First-principles data

Sn₃Hf₂S₄Se₆ [P3m1] (biaxially strained by +0.75% in the (0001) plane) was studied in r2SCAN+rVV10, where its computed min. direct gap equals 1.386 eV. Sn₁₃C [I-4m2] was studied in DFT-PBEsol, where its volume per atom equals 31.6 A^3/atom. Fe2Pd3Pt2Ni [Amm2] was studied in PET-OMat-S (machine-learned potential), where its heat of formation equals -0.08 eV/atom. C₁₂H₁₂Br₄CuN₂ [P-1] was studied in r2SCAN+D3(BJ), where its volume per atom equals 12.1 A^3/atom. Experiment gives C12H12Br4CuN2 (P-1) a volume of 12.62 Å³/atom (120 K, diffraction). SnAu₁₄Mn [P4/mmm] was studied in MACE-MPA-0 (machine-learned potential), where its bulk modulus equals 120 GPa. PtPd2Au [P4/mmm] (+1% biaxial strain in the (001) plane) was studied in DFT-r2SCAN, where its computed band gap equals 0.00 eV. Within DFT-PBEsol, LaNiO2 [R-3m] (remark: doubtful) is found to have an electronic DOS in a window of about ±0.2 eV centered on the Fermi energy of 1.115 states/eV per atom and a degree of spin polarisation around EF of -100 %. TiO2 [P6222] (started as P6222) was studied in SevenNet-0+D3(BJ) (machine-learned potential), where its heat of formation equals -2.96 eV/atom. When TiO2 (phase not stated) is measured, the formation enthalpy is -938.7 kJ/mol (298 K). Within MACE-MPA-0 (machine-learned potential), In6BAs7 [R3m] is found to have a bulk modulus of 55 GPa. Cr3Mo3Sn2 [R-3] was studied in DFT-HSE06, where its electronic DOS in a window of about ±0.4 eV centered on the Fermi energy equals 0.546 states/eV per atom. Co₃Si [Pm-3m] was studied in DFT-PBEsol, where its bulk modulus equals 264 GPa. Within WC, AlY₃O₆ [R3] is found to have a me* of 0.53 m_e.